First-principles data

ordered LaAs$_{0.125}$P$_{0.375}$Sb$_{0.5}$ (I4/mmm) | GGA-PBEsol | E$_f$: -1.33 eV atom⁻¹
Cd$_4$SnS$_5$ (I4/mmm) | r²SCAN | E$_f$: -0.64 eV atom⁻¹
LaCuF$_4$ (P4/mmm) | r²SCAN | theoretical energy band gap: 1.12 eV
NbO (Pm$\bar{3}$m), +1.5% axial strain in the [111] direction | DFT-LDA | mean atomic volume: 12.0 Å3/atom [lab value: unstrained NbO (Pm-3m): volume = 12.44 Å³/atom (diffraction)]
Sr$_2$Pd$_3$CdBi$_4$ (P$\bar{4}$m2) | PET-MAD-S 1.6 (machine-learned potential) | lowest zone-centre optic mode frequency (negative when imaginary): -34.13 cm^-1
gamma-glycine (C$_2$H$_5$NO$_2$) (P3$_1$), pressure: 4 GPa | DD-r2SCANH | theoretical energy band gap: 9.20 eV [lab value: C2H5NO2 (P31) at ambient pressure: optical gap = 4.86 eV (UV-vis transmission)]
Ag$_4$SrCS (P$\bar{6}$m2) | SCAN | mean density of states in a window of roughly ±0.2 eV centred on E$_F$: 0.229 states/eV per atom
orthorhombic CH3PbNO (Pnma, #62) | GGA-PBEsol | directionally averaged hole effective mass (harmonic mean): 2.835 m₀